First-principles data

With r2SCAN, we obtain for BaSm2Te4 (space group Pnma) (remark: 4f moments left out) a total magnetic moment per atom of 0.00 μ_B/atom.
Calculations on FeCo₆Si₃ (space group P2₁/m, No. 11) with r2SCAN yield a total magnetic moment per atom of 1.01 μ_B/atom.
With r2SCAN, we obtain for ErPtGa (space group Pnma, No. 62) (remark: 4f moments left out) a total magnetic moment per atom of 0.00 μ_B/atom.
With r2SCAN, we obtain for Y₄Zr₃O₁₂ (space group P1̄, No. 2) a total magnetic moment per atom of 0.00 μ_B/atom.
Calculations on CsMgScSe₃ (space group Cmcm, No. 63) with HSE06 yield a total magnetic moment per atom of 0.00 μ_B/atom.
With r2SCAN, we obtain for Heusler Co₂HfSn a total magnetic moment per atom of 0.50 μ_B/atom. Experiment gives it a saturation moment per atom of 0.5025 μB (polycrystal, SQUID magnetometry).
Calculations on Na₃MoCl₆ (space group P3̄1c, No. 163) with r²SCAN+U+rVV10 (remark: the magnetic order is undecided) yield a total magnetic moment per atom of 0.30 μ_B/atom.
Calculations on LiMgInO₃ (space group Imm2, No. 44) with r²SCAN+rVV10 yield a total magnetic moment per atom of 0.00 μ_B/atom.
Calculations on Ba2MgMoO6 (space group Fm-3m) with r2SCAN yield a total magnetic moment per atom of 0.00 μ_B/atom.
With r2SCAN, we obtain for Ti₆N (space group P3̄1c, No. 163) a total magnetic moment per atom of 0.00 μ_B/atom.
With r²SCAN+rVV10, we obtain for BaSb₂Se₄ (space group P2₁/c, No. 14) a total magnetic moment per atom of 0.00 μ_B/atom.
With r2SCAN, we obtain for Tl₂GeF₆ (space group P3̄m1, No. 164) a total magnetic moment per atom of 0.00 μ_B/atom.
Calculations on TiFeP (space group P6̄2m, No. 189) with r2SCAN yield a total magnetic moment per atom of 0.00 μ_B/atom.
Calculations on CaSc₂Se₄ (space group P2/m, No. 10) with HSEsol yield a total magnetic moment per atom of 0.00 μ_B/atom.
Calculations on HgS₂O₇ (space group P2₁/c, No. 14) with r2SCAN yield a total magnetic moment per atom of 0.00 μ_B/atom.
Calculations on Cs₂ZrO₃ (space group Cmcm, No. 63) with r²SCAN+rVV10 yield a total magnetic moment per atom of 0.00 μ_B/atom.
Calculations on RbKCO3 (space group C2/c) with HSE06 yield a total magnetic moment per atom of 0.00 μ_B/atom.
With HSE06+D3, we obtain for Ag2HgGeSe3S (space group Cm) a total magnetic moment per atom of 0.00 μ_B/atom.
With r2SCAN, we obtain for Fe₁₇Ni₁₂ (space group I4̄3m, No. 217) a total magnetic moment per atom of 1.99 μ_B/atom.
With r2SCAN, we obtain for LaIr₃ (space group R3̄m, No. 166) a total magnetic moment per atom of 0.00 μ_B/atom.
Calculations on DyIr6B4 (space group P6/mmm) with r2SCAN (remark: 4f moments left out) yield a total magnetic moment per atom of 0.00 μ_B/atom.
With r2SCAN, we obtain for Dy₄Te₃S₄ (space group C2/m, No. 12) (remark: 4f moments left out) a total magnetic moment per atom of 0.00 μ_B/atom.
Calculations on Lu₁₅BiV₁₆O₆₄ (space group I4̄m2, No. 119) with r2SCAN yield a total magnetic moment per atom of 0.00 μ_B/atom.
With r2SCAN, we obtain for Pd8TlTe2 (space group C2/m) a total magnetic moment per atom of 0.00 μ_B/atom.